When AgBa2In [P4/mmm] is calculated with r²SCAN, the states at the Fermi level per eV per atom of its element (Ba 5d) is 0.47, the states at the Fermi level per eV per atom of its element (Ag 4d) is 0.031, the states at the Fermi level per eV per atom of its element (In 5s) is 0.040 and the states at the Fermi level per eV per atom of its element (In 5p) is 0.92. We ran HSE06 on Rb2Au2ZrSe4 [C222] and found that its computed band gap is 1.77 eV. When O3Te [R-3c] is calculated with r²SCAN, the mean Bader charge (Te) is 3.56 e and the mean Bader charge (O) is -1.19 e. We ran r²SCAN on Ir3RhSi4Zr2 [P-4m2] and found that its electrons per atom (filled shells, Zr 4d) is 2.9, its band centre from the Fermi level (filled shells, Zr 4d) is -2.47 eV, its electrons per atom (filled shells, Rh 4d) is 8.4, its band centre from the Fermi level (filled shells, Rh 4d) is -3.45 eV, its electrons per atom (filled shells, Ir 5d) is 8.1 and its band centre from the Fermi level (filled shells, Ir 5d) is -3.81 eV. When RbCuFeBr5 [P1] is calculated with r2SCAN+U+rVV10, the computed band gap is 0.51 eV. When langasite-type Ga5La3O14Sn is calculated with HSE06, the computed least direct gap is 5.27 eV, the computed band gap with spin-orbit coupling is 5.16 eV and the computed least direct gap with spin-orbit coupling is 5.25 eV. Measurements on Ga5La3O14Sn (P321) find a band gap of 4.6 eV (langasite family) and a band gap of 4.6 eV (UV-vis absorption edge). When La6NTe5 [C2/m] is calculated with r2SCAN+rVV10, the interband ε2 (0.5 eV) is 21, the interband ε2 (0.75 eV) is 25, the interband ε2 (1 eV) is 13, the interband ε2 (1.25 eV) is 6.2, the interband ε2 (1.5 eV) is 3.5 and the interband ε2 (2 eV) is 2.6. When Ge4Pd7Y3 [C2/m] is calculated with r²SCAN, the shear modulus is 48.2 GPa, the Young's modulus is 129 GPa, the Poisson ratio is 0.33, the density is 8.71 g/cm³, the hydrostatic bulk modulus is 128 GPa and the universal anisotropy index is 0.32. When C24H26N4 [P-1] is calculated with r2SCAN+rVV10, the nearest neighbours (C–H) is 1.08 Å, the nearest neighbours (C–C) is 1.21 Å and the nearest neighbours (C–N) is 1.34 Å. When V2IrSi2 [P4/mbm] is calculated with r²SCAN, the formation energy is -0.63 eV/atom. We ran r²SCAN on InNiPdZn [F-43m] (remark: metallic, and in good metals electrons carry most of the heat) and found that its bulk over shear modulus is 6.59, its longitudinal sound speed is 4.25 km/s, its transverse sound speed is 1.51 km/s, its mean sound speed is 1.72 km/s, its Debye temperature is 209 K and its minimum lattice thermal conductivity is 0.67 W/(m K). When B2MoW [I41md] is calculated with r²SCAN, the states at Fermi level with spin-orbit coupling is 0.30 per eV per atom. When Mg2Ni3Rh [R-3m] is calculated with r²SCAN, the nearest neighbours (Ni–Ni) is 2.39 Å, the nearest neighbours (Ni–Rh) is 2.47 Å and the nearest neighbours (Mg–Rh) is 2.81 Å. We ran r²SCAN on AlFe2W [P4/mmm] and found that its field gradient Vzz (Fe) is -1.85 ×10²¹ V/m², its field gradient's asymmetry (Fe) is 0.00, its field gradient Vzz (W) is 12.0 ×10²¹ V/m², its field gradient's asymmetry (W) is 0.00, its field gradient Vzz (Al) is -0.74 ×10²¹ V/m² and its field gradient's asymmetry (Al) is 0.00. We ran r2SCAN+U on MnO3Tm [P63cm] and found that its volume is 12.0 Å³/atom. We ran r²SCAN on Lu3O3P [C2/m] and found that its electrons per atom (filled shells, Lu 5d) is 1.4, its band centre from the valence band top (filled shells, Lu 5d) is -4.85 eV, its electrons per atom (filled shells, Lu 4f) is 14, its band centre from the valence band top (filled shells, Lu 4f) is -4.73 eV, its electrons per atom (filled shells, P 3p) is 4.1 and its band centre from the valence band top (filled shells, P 3p) is -2.23 eV. When MnO3SSr2 [P4/nmm] is calculated with r²SCAN, the log moment slope with log volume is 0.41 and the hydrostatic bulk modulus is 91.3 GPa. When BiIn2GaS6 [P21/m] is calculated with r2SCAN with spin–orbit coupling, the valence spin splitting is 0.00 meV, the valence spin splitting coefficient α is 0.00 eV Å, the conduction spin splitting is 0.00 meV and the conduction spin splitting coefficient α is 0.00 eV Å. We ran r²SCAN on Ni2RuW [P4/mmm] and found that its reflectance (450 nm) is 61 %, its reflectance (550 nm) is 64 %, its reflectance (633 nm) is 68 % and its reflectance (650 nm) is 67 %. When Au5Zn4Zr [P4/mmm] is calculated with r²SCAN, the volume is 16.4 Å³/atom. When GaIr5Sc2Si2 [P4/mbm] is calculated with r²SCAN, the interband ε2 (0.5 eV) is 59, the interband ε2 (0.75 eV) is 41, the interband ε2 (1 eV) is 29, the interband ε2 (1.25 eV) is 20, the interband ε2 (1.5 eV) is 14 and the interband ε2 (2 eV) is 14. We ran r²SCAN on Y3NbPt12 [P4/mmm] and found that its reflectance (450 nm) is 62 %, its reflectance (550 nm) is 59 %, its reflectance (633 nm) is 59 % and its reflectance (650 nm) is 58 %. When Au3MoPd12 [P4/mmm] is calculated with r²SCAN, the magnetic moment is 0.03 μB/atom. We ran r²SCAN on CaPd2Sr [P4/mmm] and found that its quadrupole coupling size (Ca) is 1.10 MHz, its highest NQR line (Ca) is 0.236 MHz, its field gradient Vzz (Pd) is -1.51 ×10²¹ V/m², its field gradient's asymmetry (Pd) is 0.00, its quadrupole coupling size (Pd) is 24.1 MHz and its highest NQR line (Pd) is 7.22 MHz.